{"formula": "Sr₂HfSnO₆", "sg": "P4/mmm, no. 123", "case": "at 2 GPa", "xc": "GGA-PBEsol", "average electron effective mass [m₀]": 0.32}
{"formula": "jacutingaite Pt₂HgSe₃", "xc": "GGA-PBE", "remark": "doubtful: it includes the strain energy of another functional's geometry", "heat of formation [eV/atom]": -0.25}
{"formula": "ZrMoCN", "sg": "P3m1", "xc": "DFT-LDA", "electronic density of states near the Fermi level (within about 0.2 eV) [states/eV per atom]": 0.751, "average Fermi velocity [10⁵ m/s]": 2.879}
{"formula": "WVO₄", "sg": "Pc, no. 7", "xc": "r2SCAN meta-GGA", "remark": "doubtful: the average over energy may be far from the value at the Fermi level itself, and can even change the other way", "electronic density of states near the Fermi level (within about 0.4 eV) [states/eV per atom]": 0.384}
{"formula": "NbTiAl₁₀", "sg": "P312, no. 149", "xc": "GGA-PBE", "remark": "doubtful", "electronic density of states near the Fermi level (within about 0.4 eV) [states/eV per atom]": 0.623}
{"formula": "Pb3CdSn2Se6", "sg": "Cmmm", "case": "on the lattice of Pb3CdSn2S6", "xc": "WC", "calculated energy gap [eV]": 0.00}
{"formula": "orthorhombic lanthanum dititanate", "sg": "Cmc2₁, no. 36", "case": "+4.5% shear strain between [001] and [100]", "xc": "SevenNet-0 (machine-learned potential)", "E(ε) − E(0) [meV atom⁻¹]": 7.356, "shearing stress [GPa]": 3.998}
{"formula": "Si₂CGe", "sg": "P4̄m2, no. 115", "xc": "GGA-PBE", "cell parameter a [Å]": 3.457, "lattice parameter c [Å]": 5.153, "mass per unit volume [g cm⁻³]": 3.796, "mean nearest-neighbour distance [Å]": 2.083, "shortest Si–neighbor distance in the first coordination shell [Å]": 1.998, "distance from Si to its farthest first-shell neighbor [Å]": 1.998}
{"formula": "body-centered cubic rubidium", "case": "+3% uniaxial strain along [001], other dimensions held", "experimental value": "unstrained Rb (Im-3m): band gap = 0 eV (a metal, no gap)", "xc": "GGA-PBEsol", "calculated energy gap [eV]": 0.00}
{"formula": "Ge₅Si₃", "sg": "P3m1, no. 156", "case": "at 2 GPa", "xc": "Tersoff (force field)", "cell volume per atom [Å³/atom]": 21.1}
{"formula": "γ-CuBr", "sg": "F-43m", "case": "-1% uniaxial strain along [111]", "experimental value": "unstrained CuBr (F-43m): volume = 23.03 Å³/atom (diffraction)", "xc": "GGA-PBEsol", "cell volume per atom [Å³/atom]": 21.7}
{"formula": "gallium telluride (GaTe)", "case": "free-standing 2D crystal", "xc": "HSE06 hybrid DFT", "calculated energy gap [eV]": 2.11}
{"formula": "Ga₆PAs₂Sb₃", "sg": "P3m1, no. 156", "xc": "PET-OMat-S (machine-learned potential)", "remark": "without LO-TO splitting", "top zone-centre optical mode [cm-1]": 331}
{"formula": "Zn₄S₂SeTe", "sg": "P3m1, no. 156", "xc": "GGA-PBE", "cell parameter a [Å]": 4.032, "lattice parameter c [Å]": 13.22, "mass per unit volume [g cm⁻³]": 4.750, "mean nearest-neighbour distance [Å]": 2.414}
{"formula": "Mo₃WS₅Se₃", "sg": "P3m1, no. 156", "case": "+0.8% biaxial strain in the (0001) plane", "xc": "GFN1-xTB (tight binding)", "remark": "doubtful: it relaxed to a cell whose proportions differ from the given one's by over 8%", "calculated minimum direct band gap [eV]": 0.811}
{"formula": "HfSnSe₂Te₂", "sg": "P3m1, no. 156", "xc": "rVV10", "electronic density of states near the Fermi level (within about 0.2 eV) [states/eV per atom]": 0.285}
{"formula": "InBN2", "sg": "Pmmn", "xc": "SevenNet-0 (machine-learned potential)", "remark": "doubtful: it includes the strain energy of another functional's geometry", "heat of formation [eV/atom]": -0.06}
{"formula": "Ga₄Te₂SeS", "sg": "Pm, no. 6", "xc": "MACE-MPA-0 (machine-learned potential)", "isotropic shear modulus μ (Hill approximation) [GPa]": 13.75, "aggregate Young's modulus Y (VRH) [GPa]": 36.31, "Poisson's ratio (Voigt–Reuss–Hill average)": 0.320, "longitudinal acoustic velocity (polycrystalline average) [km s⁻¹]": 3.350, "transverse sound velocity vt of the polycrystalline aggregate [km s⁻¹]": 1.724, "Debye temperature from elastic wave velocities [K]": 187.2}
{"formula": "W2VN3", "sg": "Immm", "xc": "GGA-PBEsol", "remark": "not the ground state", "mass per unit volume [g cm⁻³]": 13.25, "mean nearest-neighbour distance [Å]": 2.075, "cell parameter a [Å]": 2.860, "b lattice parameter [Å]": 4.206, "lattice parameter c [Å]": 9.601, "mean distance d_avg of the 6 nearest atoms from the W site [Å]": 2.176}
{"formula": "TaTiCo₆Al₄", "sg": "Pmm2, no. 25", "case": "-0.5% biaxial strain in the (001) plane", "xc": "GGA-PBE", "net magnetization [Bohr magnetons per atom]": 0.25}
{"formula": "KInH₂O₂", "sg": "Pm, no. 6", "xc": "PBE+D3(BJ)", "remark": "doubtful: the gap is so narrow that the bands may be crossed or inverted", "calculated minimum direct band gap [eV]": 0.046}
{"formula": "Ca₃AsSb", "sg": "Pm3̄m, no. 221", "xc": "GGA-PBEsol", "cell parameter a [Å]": 5.424, "mass per unit volume [g cm⁻³]": 3.298, "mean nearest-neighbour distance [Å]": 2.937}
{"formula": "C15 Laves phase BaPd₂", "case": "on the lattice of BaRh2", "xc": "GGA-PBE", "isotropic shear modulus μ (Hill approximation) [GPa]": 33.47, "aggregate Young's modulus Y (VRH) [GPa]": 90.02, "stiffness matrix element C11 [GPa]": 129.6, "stiffness matrix element C12 [GPa]": 80.11, "stiffness matrix element C44 [GPa]": 40.96, "Poisson's ratio (Voigt–Reuss–Hill average)": 0.345}
{"formula": "PbSn", "sg": "R3̄m, no. 166", "xc": "r2SCAN meta-GGA", "cell volume per atom [Å³/atom]": 29.4}
{"formula": "In₅YN₆", "sg": "P31m, no. 157", "xc": "GGA-PBEsol", "average electron effective mass [m₀]": 0.09}
{"formula": "MnFeCoPt", "sg": "Amm2", "xc": "GGA-PBEsol", "net magnetization [Bohr magnetons per atom]": 2.21}
{"formula": "CdZnSSe", "sg": "Pmm2, no. 25", "xc": "Stillinger-Weber (force field)", "cell volume per atom [Å³/atom]": 23.7}
{"formula": "Zr₂Nb₃CN₄", "sg": "Immm, no. 71", "xc": "GGA-PBE", "remark": "doubtful: the k-mesh, or the interpolation on it, may be too coarse", "electronic density of states near the Fermi level (within about 0.2 eV) [states/eV per atom]": 0.421}
{"formula": "h-boron nitride", "sg": "P6₃/mmc, no. 194", "case": "-3% uniaxial strain along [11-20]", "xc": "DFT-LDA", "orientationally averaged effective hole mass (harmonic average) [m₀]": 0.926}
{"formula": "triiron tetraselenide (Fe₃Se₄)", "sg": "C2/m, no. 12", "experimental value": "ordered moment = 2.27 μB (monoclinic Cr3S4 type, powder, for Fe, 4.2 K, neutron diffraction)", "xc": "GGA-PBEsol", "electronic density of states near the Fermi level (within about 0.2 eV) [states/eV per atom]": 0.893, "DOS spin polarization near EF [%]": -21.50, "largest local magnetic moment (spin contribution) [Bohr magnetons]": 1.189}
{"formula": "cesium sulfide (Cs₂S)", "case": "free-standing 2D crystal", "xc": "GGA-PBEsol", "average in-plane Young's modulus of the sheet [N/m]": 8.59}
{"formula": "2H-silver indium oxide", "case": "-3% biaxial strain in the (0001) plane, other dimensions held", "experimental value": "unstrained AgInO2 (3-layer polytype, R-3m): highest zone-centre phonon = 614 cm⁻¹ (powder, Raman)", "xc": "DFT-LDA", "remark": "without LO-TO splitting", "top zone-centre optical mode [cm-1]": 713}